* YSc4InN6 (space group Cm): DFT (PBEsol) theoretical VBM–CBM gap 0.6 eV
* CoIr3Sn4 (space group R3), on the lattice of CoNi3Sn4: DFT (PBEsol) DOS at the Fermi level 0.174 states/eV per atom
* tetragonal perovskite BaTiO3, +3% biaxial strain in the (110) plane, other dimensions held: rigid-ion Morse (force field) (remark: doubtful) lowest optical-branch frequency at the BZ center (negative for an imaginary mode) 165.4 cm^-1
* PbSrTi2O6 (space group P4/mmm), +1.5% shear strain between [110] and [001]: DFT (PBE) energy difference ΔE with respect to the unstrained lattice 0.810 meV/atom, τ_shear 1.515 GPa
* Sn3Se4S2, sheet, -2% uniaxial strain in its plane, at right angles to a shortest lattice vector: DFT (PBEsol) directionally averaged hole effective mass (harmonic mean) 0.367 m_0, energy difference ΔE with respect to the unstrained lattice 3.642 meV/atom, 2D uniaxial stress σ (positive in tension) -1.385 N/m
* Cu3Au5 (space group I4/mmm): WC DOS within ~0.2 eV of E_F 0.287 states/eV per atom
* Ta3SiC4 (space group P-43m): DFT (PBEsol) V/N 13 A^3/atom
* RbLiTa2O6 (space group Pmm2), +2% uniaxial strain along [100]: optB88-vdW energy difference ΔE with respect to the unstrained lattice 5.092 meV/atom, σ (uniaxial, tension positive) 6.197 GPa
* δ-ZrH2 (space group Fm-3m): DFT (r2SCAN) DOS within ~0.2 eV of E_F 0.443 states/eV per atom, ⟨v_F⟩ 2.669 10⁵ m/s
* cubic HfO2 (space group Fm-3m): PBE0@PBE theoretical VBM–CBM gap 6.4 eV [measured: HfO2 (monoclinic, P21/c): band gap 5.8 eV]
* IrAgCd4Ga2 (space group R3m): optB88-vdW ΔH_f 0.0 eV atom⁻¹
* IrAl2 (space group P4/mmm), +1% uniaxial strain along [110]: RPBE V/N 18 A^3/atom
* NaAg2BiTe4 (space group I-42m): DFT (r2SCAN) theoretical VBM–CBM gap 0.0 eV
* wurtzite BP (space group P63mc): DFT (PBEsol) theoretical E_g (direct) 2.690 eV [measured: BP (F-43m): smallest direct gap 4.25 eV (film, photo- and electroreflectance)]
* Tl2Te5 (space group I4/m), +0.8% biaxial strain in the (110) plane: DFT (PBEsol) energy difference ΔE with respect to the unstrained lattice 0.495 meV/atom, half-trace of the in-plane stress tensor (compression negative) 0.362 GPa
* Zn2InAl3O8 (space group R-3m): DFT (PBE) theoretical E_g (direct) 2.993 eV
* L12 PtNi3 (space group Pm-3m): WC V/N 12 A^3/atom
* Co2InBi (space group P21), at 4 GPa: DFT (PBEsol) (remark: doubtful) DOS within ~0.2 eV of E_F 0.691 states/eV per atom
* K3BaSe2I (space group P4/mmm): PET-OMat-S (machine-learned potential) ΔH_f -1.4 eV atom⁻¹
* YCrGe3 (space group P63/mmc), spins alternating (0001) planes: WC DOS within ~0.2 eV of E_F 0.651 states/eV per atom, maximum atom-resolved spin moment 1.203 μ_B
* FeCo3 (space group Cmmm), +1.5% uniaxial strain along [001]: DFT (PBEsol) net magnetic moment μ 1.8 μB per atom
* InAlN2 (space group P3m1), on the lattice of GaAlN2: DFT (PBE) avg. NN distance r_NN 1.866 Å, mean distance between the indium site and the 4 closest atoms 2.028 Å
* KLiTe (space group P4/nmm), +3% biaxial strain in the (001) plane, other dimensions held: DFT (LDA) (remark: doubtful) directionally averaged hole effective mass (harmonic mean) 0.598 m_0
* La3SmFe4O12 (space group Pm): PBE+U lattice parameter a 5.541 Å, unit-cell parameter b 7.889 Å, lattice parameter c 5.654 Å, cell angle beta (conventional cell) 90.20 °